First-principles data

## CaMnO₂ (R3̄m)
hybrid DFT (HSE06) results
theoretical band gap: 3.91 eV

## MnHfO₄ (P2/c)
derived from a Pourbaix diagram (r2SCAN+U, with tabulated energies of ions and oxides) results
largest driving force per Mn atom to decompose in water at pH 0 from 1.23 to 1.8 V: 1.01 eV

## Heusler Fe₂TiAl
DFT (r2SCAN) results
volume: 12.4 Å³ per atom

## TaVCN (R3m)
DFT (r2SCAN) results
theoretical band gap: 0.00 eV

## gadolinium aluminate perovskite
r2SCAN+rVV10 results
largest atomic moment: 6.86 μB
magnetisation: 0.00 T
lead of parallel spins over the best other order: -2 meV per magnetic atom
expt.: ordered moment = 6.1 μB (for Gd, below 0.83 of the Néel temperature, neutron diffraction)

## Ba₂MgCl₆ (I4/m)
hybrid DFT (HSE06) results
theoretical least direct gap: 5.71 eV

## Ca₂Co₃Fe₂O₁₀ (C2)
DFT (r2SCAN) results
volume: 11.2 Å³ per atom

## ordered Cs₀.₇₅Rb₀.₂₅I (Pm3̄m)
r2SCAN+rVV10 results
density: 3.76 g/cm³
energy above competing phases: 38 meV/atom
cohesive energy: 2.86 eV/atom

## Cs2KBiCl6 (P21/c)
r2SCAN+rVV10 results
formation energy: -1.95 eV per atom

## Mg2PbN (P63/mmc)
DFT (r2SCAN) results
density: 6.37 g/cm³
energy above competing phases: 52 meV/atom
cohesive energy: 3.31 eV/atom
states at Fermi level: 0.31 per eV per atom

## Zr₂P (Pnma)
DFT (r2SCAN) results
density: 6.30 g/cm³
energy above competing phases: 20 meV/atom
cohesive energy: 6.10 eV/atom
states at Fermi level: 0.77 per eV per atom

## copper hydroxyfluoride (P2₁/c)
r2SCANh results
theoretical least direct gap: 2.86 eV
density: 4.61 g/cm³